{"compound": "L12 Mn3Ir", "method": "PBE0", "average volume per atom [Å^3/atom]": 14.9}
{"compound": "Lu5Ge3", "space_group": "P63/mcm", "method": "HSE06", "average volume per atom [Å^3/atom]": 23.3}
{"compound": "Ba4Ge3S9Cl2", "space_group": "P63", "method": "r2SCAN+rVV10", "average volume per atom [Å^3/atom]": 27.8, "experimental value": "volume 27.96 Å³/atom (293 K, diffraction)"}
{"compound": "MnP-type IrSi", "space_group": "Pnma", "method": "vdW-DF2", "average volume per atom [Å^3/atom]": 15.9, "experimental value": "volume 13.99 Å³/atom (diffraction)"}